Computed values

[r2SCAN] HfNbBi intermetallic (C2/m): cell volume per atom = 23.6 Å^3/atom
[r2SCAN] silver indium molybdate (AgInMo2O8) (P-3m1): cell volume per atom = 16.0 Å^3/atom
[r²SCAN+rVV10] PdCrTe4 (palladium chromium telluride) (C2/m): cell volume per atom = 25.5 Å^3/atom
[r2SCAN] Y4Mg3Zn intermetallic (P4/mmm): cell volume per atom = 26.4 Å^3/atom
[r²SCAN+rVV10] BiGaCl4 (bismuth gallium chloride) (C2/c): cell volume per atom = 31.4 Å^3/atom
[r2SCAN] Sc4PdCu2Ag intermetallic (R-3m): cell volume per atom = 18.0 Å^3/atom
[r²SCAN+rVV10] HgSiSe2 (I4/mcm): cell volume per atom = 28.6 Å^3/atom
[r2SCAN] LiCuCdF6 (lithium copper cadmium fluoride) (P-31c): cell volume per atom = 11.7 Å^3/atom
[r²SCAN+rVV10] Ca2Sr2Sb2O (I4/mmm): cell volume per atom = 27.4 Å^3/atom
[r2SCAN] SrScMgPt2 intermetallic (I-4m2): cell volume per atom = 22.4 Å^3/atom
[r2SCAN] V2CoNi intermetallic (P4/mmm): cell volume per atom = 11.6 Å^3/atom
[r2SCAN] Lu2Ba3O5Te (P4/mmm): cell volume per atom = 20.4 Å^3/atom
[r2SCAN] FePd9Au2 (P4/mmm): cell volume per atom = 15.2 Å^3/atom
[r2SCAN] CaRh2Sn2 intermetallic (I4/mmm): cell volume per atom = 21.7 Å^3/atom
[r2SCAN] PrTl intermetallic (Pm-3m): cell volume per atom = 30.0 Å^3/atom
[r2SCAN] Tl2MoO4 (C2): cell volume per atom = 19.5 Å^3/atom [experiment: Tl2MoO4 (P-3m1): volume = 19.68 Å³/atom (350 K, diffraction)]
[r2SCAN] TaNbVW (Pmmm): cell volume per atom = 16.6 Å^3/atom
[r²SCAN+rVV10] HfK2SeS2 (Cmcm): cell volume per atom = 28.8 Å^3/atom
[r²SCAN+rVV10] Pb5H2Cl12 (P-1): cell volume per atom = 26.1 Å^3/atom
[r2SCAN] Ca2NiGe2 (calcium nickel germanide) (C2/m): cell volume per atom = 20.7 Å^3/atom
[r2SCAN] RbSrF3 (P4/mbm): cell volume per atom = 20.2 Å^3/atom
[r²SCAN+U] Na5MnZr2F15 (Cmcm): cell volume per atom = 13.0 Å^3/atom [experiment: volume = 13.16 Å³/atom (292 K, diffraction)]
[r²SCAN+U] Ba2PbPuO6 (barium lead plutonium oxide) (Fm-3m): cell volume per atom = 16.5 Å^3/atom
[r²SCAN+rVV10] CeAu2Cl6 (cerium gold chloride) (C2/c): cell volume per atom = 26.9 Å^3/atom